DFT results

Cu2VO5 (space group C2/m); DFT-r2SCAN; net moment: 0.00 μB/atom
PtV2Te3 (space group R-3m); r2SCAN+rVV10 (remark: the magnetic order is undecided); largest atomic moment: 2.39 μB; magnetisation: 0.00 T; size of the spin polarisation at Fermi level: 0.00 %; lead of parallel spins over the best other order: -6 meV per magnetic atom
Hf3FeCo2N (space group Fd-3m); DFT-r2SCAN; bulk modulus: 188 GPa
Li5Fe4Co2As6 (space group Cmm2), double counting: fixed, bands: pbesol, kelvin: 600; PBEsol+DMFT at 600 K with a fixed double counting, paramagnetic; paramagnet's gap by DMFT: 0.0 eV; mass enhancement by DMFT: 2.25; electronic heat capacity coefficient γ by DMFT, per formula unit: 57.4 mJ/(mol K²); paramagnet's largest lasting local moment along one axis by DMFT: 0.98 μB; largest instantaneous local moment along one axis by DMFT: 2.04 μB
Ag3SbS4 (space group I-42m); r2SCAN+rVV10; density: 5.00 g/cm³; energy above competing phases: 37 meV/atom; cohesive energy: 3.23 eV/atom
CoMn2O5 (space group P21); r2SCAN+U; net moment: 0.38 μB/atom
MgGa2SiO6 (space group P21/c); DFT-r2SCAN; net moment: 0.00 μB/atom
ZnPdScF7 (space group P-1); DFT-r2SCAN; volume: 13.1 Å³/atom
Sn2MoO4 (space group P21/c); r2SCAN+rVV10; density: 5.98 g/cm³; energy above competing phases: 41 meV/atom; cohesive energy: 5.20 eV/atom; states at Fermi level: 0.08 per eV per atom
Co2Sb2Se5 (space group Pmn21); r2SCAN+rVV10; volume: 20.4 Å³/atom
CaTi4O8 (space group P-1); r2SCAN+DMFT at 600 K, paramagnetic; largest instantaneous local moment along one axis by DMFT: 1.34 μB; paramagnet's largest lasting local moment along one axis by DMFT: 0.94 μB
Ga2TiS5 (space group Pnma); r2SCAN+rVV10; energy of formation: -1.03 eV/atom
NiPdCl4(001) (space group P2/m); r2SCAN+U; surface energy: 0.02 J/m2
Sr2V5O9 (space group P4/mmm); DFT-r2SCAN; density: 5.50 g/cm³; energy above competing phases: 2 meV/atom; cohesive energy: 6.04 eV/atom; states at Fermi level: 0.32 per eV per atom
beta-Ta2N; DFT-r2SCAN; energy of formation: -1.03 eV/atom; vs measured: formation enthalpy = -270.7 kJ/mol (298.15 K, combustion bomb calorimetry)
Mn5FeGe2 (space group P-4m2); DFT-r2SCAN; largest atomic moment: 3.57 μB; magnetisation: 0.39 T; size of the spin polarisation at Fermi level: 21 %; lead of parallel spins over the best other order: -100 meV per magnetic atom
Sr2Zr2N2S3 (space group C2/m); DFT-r2SCAN; net moment: 0.00 μB/atom
MgMnTc2O6 (space group R3); r2SCAN+U; volume: 11.0 Å³/atom
Ta2NiO4Se2 (space group P21/c); r2SCAN+rVV10; density: 8.13 g/cm³; energy above competing phases: 78 meV/atom; cohesive energy: 6.37 eV/atom
LiCaNb3O6 (space group P-6c2); DFT-r2SCAN; volume: 11.5 Å³/atom
Cu3Co9O16 (space group C222); r2SCAN+U; bulk modulus: 212 GPa
ZrO2 (space group Pbcn); DFT-r2SCAN; calculated least direct gap: 4.86 eV; vs measured: ZrO2 (monoclinic, P21/c): smallest direct gap = 5.3 eV (electron energy loss spectroscopy)
CoSi2P3 (space group Imm2); DFT-PBEsol; net moment: 0.00 μB/atom
Rh2BeAl (space group P4/mmm); DFT-r2SCAN; volume: 11.9 Å³/atom
Er(OH)Se (space group Pnma); r2SCAN+rVV10 (remark: 4f levels left out); calculated band gap: 2.84 eV
Nb4Si (space group R-3), no spin; DFT-r2SCAN; energy of formation: -0.35 eV/atom
Hf2FeRh2Sn2 (space group P-4m2); DFT (LDA); net moment: 0.00 μB/atom
Fe3B4 (space group Immm); DFT-r2SCAN; largest atomic moment: 1.82 μB; magnetisation: 0.00 T; size of the spin polarisation at Fermi level: 0.00 %; lead of parallel spins over the best other order: -12 meV per magnetic atom
Li2VMo3N6 (space group P63/mcm), element: N, hole: whole; r2SCAN, with a whole hole; cross-section at the first peak of the N K edge with a whole hole: 2.332 Mb
CuNbO4 (space group C2/m); DFT-r2SCAN; volume: 12.3 Å³/atom
GdCrO4 (space group I41/amd), element: Cr; PBEsol+U+V; mean U by linear response: 7.06 eV; mean V to the ligands by linear response: 1.41 eV; d share of the valence-band top by PBEsol+U+V: 27 %
La2Cr2B3 (space group P-1); DFT-r2SCAN; net moment: 0.03 μB/atom